Calculated properties

DFT-PBEsol run on TiGe in P-3m1, trigonal finished: resistivity–mean free path product in the basal plane = 6.519 10⁻¹⁶ Ω m², out-of-plane (c-axis) ρλ product = 12.14 10⁻¹⁶ Ω m²
DFT-r2SCAN run on CaCP2 in R-3m, rhombohedral finished: hole eff. mass (directional harmonic avg.) = 0.276 m₀
DFT-PBEsol run on Li4Zn4As3P in P-43m, cubic finished: density = 4.568 g/cm3, average nearest-neighbor distance = 2.501 Å, a-axis length = 5.830 Å, average distance d_avg from P to the 8 nearest atoms = 2.491 Å, average distance d_avg from As to the 8 nearest atoms = 2.535 Å
DFT (LDA) run on TiSi2 in Fm-3m finished: cell volume per atom = 16.5 Å³/atom; vs measured: TiSi2 (Fddd): volume 14.14 Å³/atom (diffraction)
DFT-PBEsol run on Mg3Bi2 in C2/m, monoclinic finished: a-axis length = 8.044 Å, cell length b = 4.667 Å, lattice constant c = 7.334 Å, density = 5.921 g/cm3, average nearest-neighbor distance = 2.954 Å, average distance d_avg from Bi to the 7 nearest atoms = 3.019 Å; vs measured: Mg3Bi2 (hexagonal, P-3m1): density 5.94 g/cm³
DFT (LDA) run on ZrRuNiSi2 in I-4m2, tetragonal finished: cell volume per atom = 14.0 Å³/atom
PET-MAD-S 1.6 (machine-learned potential) run on hexagonal Na3P, (0001) in-plane biaxial strain of -1% finished: cell volume per atom = 22.7 Å³/atom; vs measured: unstrained Na3P (P63/mmc): volume 23.32 Å³/atom (165 K, diffraction)
DFT-PBEsol run on WC-type MoP, uniaxial strain ∥ [0001]: -0.8% finished: a-axis length = 3.215 Å, lattice constant c = 3.147 Å, density = 7.480 g/cm3, average nearest-neighbor distance = 2.434 Å, minimum first-shell coordination distance d_min of P = 2.434 Å, maximum distance from P to its first-shell neighbors = 2.434 Å; vs measured: unstrained MoP (P-6m2): density 7.2 g/cm³ (X-ray); unstrained MoP (hP2, P-6m2): a = 3.23 Å
DFT-PBEsol run on CaZnC2O6 in R-3, rhombohedral finished: average electron effective mass = 1.02 m₀
DFT-r2SCAN run on Pd in Fm-3m finished: cell volume per atom = 14.9 Å³/atom; vs measured: volume 14.71 Å³/atom (diffraction)
DFT-PBE run on TiRuNiAl in P4mm, tetragonal finished: ΔE_f = -0.66 eV/atom
DFT (LDA) run on Al4P3As in R3m, rhombohedral finished: average electron effective mass = 0.31 m₀